crystal & symmetry & system & method & remark & result & experiment \\
\hline
LuMn6NaO8 & R3 & - & PBE+U & - & net magnetic moment μ 0.00 μ_B/atom & - \\
cuprous aluminum tetrachloride (CuAlCl4) & P2/m & -1.2% strain applied along the [100] axis & PBE+D3(BJ) & - & lattice parameter a 5.682 Å; lattice parameter b 3.463 Å; length of lattice vector c 6.240 Å; crystal density 3.143 g/cc; ⟨d_NN⟩ 2.347 Å; minimum distance from Cu to its nearest neighbors 2.461 Å & - \\
AsIn3PSb & Cm & - & DFT-r2SCAN & - & minimum distance from P to its nearest neighbors 2.563 Å; longest center-to-vertex distance in the P coordination polyhedron 2.603 Å & - \\
O4SiSn & Cmmm & - & DFT-PBE & - & G_H 124.4 GPa; E_Hill 311.8 GPa & - \\
H2O6TeZr & R-3 & - & DFT-r2SCAN & - & crystal density 5.742 g/cc; ⟨d_NN⟩ 1.561 Å; lattice parameter a 4.653 Å; length of lattice vector c 14.66 Å; Zr-site bond length averaged over the 6 nearest neighbours 2.113 Å & - \\
Cs2SnI6 & Fm-3m & +0.5% biaxial strain in the (110) plane & DFT-PBE & without LO-TO splitting & maximum zone-center phonon frequency (no LO-TO splitting) 150 1/cm & - \\
C2NbTa & C2/m & chemically ordered, C2/m & DFT-PBEsol & - & theoretical band gap 0.00 eV & - \\
O6TiZn2Zr & R-3 & R-3 ordered phase, 100% dissimilar pairs & DFT (LDA) & - & average electron effective mass 3.01 m_0 & - \\
Ba2O6SnTa & P4/mmm & - & MACE-MPA-0 (machine-learned potential) & without LO-TO splitting & maximum zone-center phonon frequency (no LO-TO splitting) 621 1/cm & - \\
Ge5Si9 & C2 & biaxially strained by +0.8% in the (001) plane & GFN1-xTB (tight binding) & doubtful: the gap is so narrow that the bands may be inverted & harmonic average of the effective mass of holes over crystal directions 0.260 m_0 & - \\
Pt2Se3Te & P-3m1 & - & DFT-r2SCAN & - & electronic density of states near the Fermi level (within about 0.4 eV) 0.275 states/eV per atom & - \\
InGaSe2 & P-3m1 & +1.2% biaxial strain in the (0001) plane & PBE+D3(BJ) & doubtful: the gap is so narrow that the bands may be inverted & harmonic average of the effective mass of holes over crystal directions 0.083 m_0 & - \\
Al2AsSb & R3m & - & HSE06@PBE & - & theoretical band gap 1.08 eV & - \\
B20 GeRu & P2_13 & under 8 GPa & HSE06@PBE & doubtful: the step to a band edge, which was taken from another method's bands, may not hold here & theoretical band gap 0.25 eV & GeRu (B20 cubic, P213) at ambient pressure: band gap = 0.15 eV (ceramic, electrical resistivity) \\
Al6Co2Pt & P4/mmm & under 6 GPa & DFT-PBE & - & electronic density of states near the Fermi level (within about 0.2 eV) 0.493 states/eV per atom & - \\
Ag3Cu2Cl5 & C2/m & -3% biaxial strain in the (010) plane, other dimensions held & DFT-PBEsol & - & strain energy 7.519 meV/atom & - \\
MgO2Zn & Pmc2_1 & - & DFT-r2SCAN & - & atomic volume 11.8 A^3/atom & - \\
Ni3PdSn4 & Pm & biaxially strained by +2% in the (100) plane & DFT-PBEsol & - & electronic density of states near the Fermi level (within about 0.2 eV) 0.324 states/eV per atom; mean biaxial stress (tension positive) 1.147 GPa & - \\
lead zirconate (PbZrO3) & Amm2 & biaxially strained by +0.8% in the (001) plane & DFT-PBEsol & - & harmonic average of the effective mass of holes over crystal directions 0.586 m_0; strain energy 1.344 meV/atom; mean biaxial stress (tension positive) 2.059 GPa & - \\
B2InN5Sc2 & Immm & - & DFT-PBEsol & - & theoretical band gap 0.00 eV & - \\
Co6NbTi & P4/mmm & biaxially strained by +1.5% in the (001) plane & DFT-r2SCAN & - & electronic density of states near the Fermi level (within about 0.2 eV) 0.832 states/eV per atom; strain energy 5.359 meV/atom; mean biaxial stress (tension positive) 5.195 GPa & - \\
h-BN & P63/mmc & +1% biaxial strain in the (0001) plane, other dimensions held & HSE06@PBE & - & theoretical band gap 4.68 eV & unstrained BN (hexagonal (α-BN), P63/mmc): band gap = 6.0 eV (approximate) \\
24R-silicon carbide & R3m & +1.5% uniaxial deformation along [0001], cell otherwise fixed & DFT (LDA) & - & strain energy 3.904 meV/atom; uniaxial normal stress (compression negative) 8.145 GPa & - \\
ReSSe & R3m & - & MS2 & doubtful: it includes the strain energy of another functional's geometry & formation energy per atom -0.13 eV atom⁻¹ & - \\
Ag2Pb3 & P-3m1 & - & PET-OMat-S (machine-learned potential) & - & formation energy per atom 0.09 eV atom⁻¹ & - \\
A15 AlV3 & - & spin-paired calculation & DFT-PBE & - & electronic density of states near the Fermi level (within about 0.2 eV) 1.965 states/eV per atom; energy relative to the ferromagnetically initialized configuration 1.91 meV per V atom & - \\
zircon-type ScPO4 & I41/amd & - & DFT-r2SCAN & - & atomic volume 10.5 A^3/atom & volume = 10.50 Å³/atom (diffraction) \\
Si4TaTi2V & Pmmm & +1.5% uniaxial deformation along [010], cell otherwise fixed & DFT-PBEsol & - & electronic density of states near the Fermi level (within about 0.2 eV) 0.536 states/eV per atom; strain energy 1.883 meV/atom; uniaxial normal stress (compression negative) 2.683 GPa & - \\
zinc-blende copper(I) chloride & - & - & GFN1-xTB (tight binding) & - & harmonic average of the effective mass of holes over crystal directions 2.404 m_0 & hole mass = 2 m_e (experimental value from a literature table) \\
Pb4SeTe3 & P3m1 & - & SCAN & - & theoretical band gap 1.26 eV & - \\
FeLi2O3 & Cmc2_1 & biaxially strained by -2% in the (100) plane & PET-OMat-S (machine-learned potential) & doubtful & strain energy 3.148 meV/atom; mean biaxial stress (tension positive) -1.890 GPa & - \\
Al4HgMgO8 & F-43m & - & MACE-MPA-0 (machine-learned potential) & - & G_H 70.83 GPa; E_Hill 186.5 GPa; elastic stiffness coefficient c11 228.5 GPa; elastic stiffness coefficient c12 140.0 GPa; elastic stiffness coefficient c44 97.11 GPa & - \\